RbO(1 0 0) surface in Immm, t_film = 6.2 Å by WC => ionization potential 2.04 eV
ordered AlP₀.₅As₀.₅(11-20) surface in R3m, t_film = 9.9 Å by DFT-HSE06 => ionization potential 5.96 eV
ZrSn₂Se₅S, 2D sheet by WC => ionization potential 6.01 eV
wurtzite BeO(10-10) surface, t_film = 11.7 Å by PW91 => ionization potential 7.10 eV
wurtzite AlAs(10-10) surface, t_film = 3.5 Å by DFT-PBE => ionization potential 5.62 eV [measured: AlAs (F-43m): ionisation energy 6 eV]
ordered In₀.₅Ga₀.₅Se in P6₃mc, 2D sheet, N = 2 layers by PBE+D3(BJ) (remark: doubtful) => ionization potential 5.41 eV
YScInN₃(0 1 0) surface in Imm2, t_film = 9.4 Å by DFT (LDA) => ionization potential 3.99 eV
HfSn₂S₃Se₃, 2D sheet by LAK (remark: doubtful) => ionization potential 6.42 eV
PtPdSe2S2 in Pc, sheet, 1 layer by HSE06@PBE (remark: doubtful) => ionization potential 6.38 eV
NaNCO(11-20) surface in R3m, t_film = 5.2 Å by LAK => ionization potential 6.22 eV
SrAgAs(11-20) surface in P6₃/mmc, t_film = 4.4 Å by DFT-PBE => ionization potential 3.77 eV
ordered Ge₀.₇₅Si₀.₂₅(11-20) surface in P3m1, 9.9 Å thick hydrogen-passivated film by DFT-PBEsol => ionization potential 4.51 eV
cotunnite-type ThS₂(0 0 1) surface, t_film = 8.6 Å by r2SCAN+D3(BJ) => ionization potential 7.00 eV
As₂Se₃ in C2/m, 2D sheet, layer count 1 by PBE+D3(BJ) => ionization potential 5.10 eV
Ga3P2Sb in P3m1, (11-20) surface, 7.9 Å film by rSCAN => ionization potential 5.22 eV
LaOBiTe₂(1 1 0) surface in P4/nmm, t_film = 8.5 Å by DFT-PBEsol => ionization potential 4.46 eV
GaSe, neutral selenium-site vacancy (site 2 of 3) in a sheet, calculated in a cell of 36 atoms by HSE06@PBE (remark: doubtful) => ionization potential 5.78 eV
alpha-SnSe in Pnma, sheet, 1 layer by DFT (LDA) => ionization potential 4.62 eV [measured: SnSe (orthorhombic (GeS-type, Pnma)): ionisation energy 4.92 eV ((100) face, XPS secondary cut-off)]
ZrNF in P21/c, (001) surface, 7.9 Å film by HSE06@PBE => ionization potential 3.61 eV
In₂AlP₂As(11-20) surface in P3m1, t_film = 8.3 Å by DFT-PBE => ionization potential 5.30 eV
chalcopyrite CuInSe2 in I-42d, (110) surface, 8.3 Å film by DFT (LDA) => ionization potential 5.09 eV [measured: CuInSe2 (I-42d): ionisation energy 5.65 eV (single crystal, (011) face, photoelectron spectroscopy)]
InS, sheet by HSE06@PBE => ionization potential 6.86 eV
2H-SiC(11-20) surface, 4.6 Å thick hydrogen-passivated film by DFT-PBE => ionization potential 5.48 eV
AlGa₅P₆(0 1 0) surface in Cm, t_film = 17.5 Å by revPBE+D3(BJ) => ionization potential 5.35 eV
theta-Al₂O₃(1 0 0) surface, t_film = 17.2 Å by PBE+D3 => ionization potential 6.81 eV
GeSi₂N₄(1 0 0) surface in P2₁/m, t_film = 13.5 Å by SCAN => ionization potential 7.12 eV
K₂S(1 1 1) surface in Fm-3m, t_film = 17.0 Å by HSE06@PBE => ionization potential 3.95 eV
HfZrSeS₂O₃, 2D sheet by HSEsol (remark: doubtful) => ionization potential 5.96 eV
Si₃GeSn₂(1 0 0) surface in Imm2, 4.1 Å thick hydrogen-passivated film by DFT-PBEsol => ionization potential 4.84 eV
α-GeSe in Pnma, 2D sheet, layer count 1 by rVV10 => ionization potential 4.78 eV [measured: GeSe (orthorhombic layered, Pnma): ionisation energy 5.48 eV (XPS)]
Li2GeO3 in Cmc21, (100) surface, 14.4 Å film by HSE06@PBE => ionization potential 7.55 eV
ordered InAs₀.₆Sb₀.₄(1 0 0) surface in I-4m2, t_film = 4.4 Å by PBE+D4 => ionization potential 4.75 eV